In the lab, HgK2Cl4 (Pnma) shows a volume of 30.60 Å³/atom (diffraction). We ran MS1 on HgK₂Cl₄ in C2/m and found that its average volume per atom is 30.7 Å^3/atom.

We ran optB88-vdW on MoTe₂ (molybdenum(IV) telluride) in C2/m and found that its DOS near E_F (about ±0.2 eV) is 0.318 states/eV per atom.

When Cu₃Co in Cmmm is calculated with PBEsol, the enthalpy of formation is 0.12 eV atom⁻¹.

We ran r2SCAN on Cr₂ScB₆ in P6/mmm and found that its compression modulus is 212 GPa.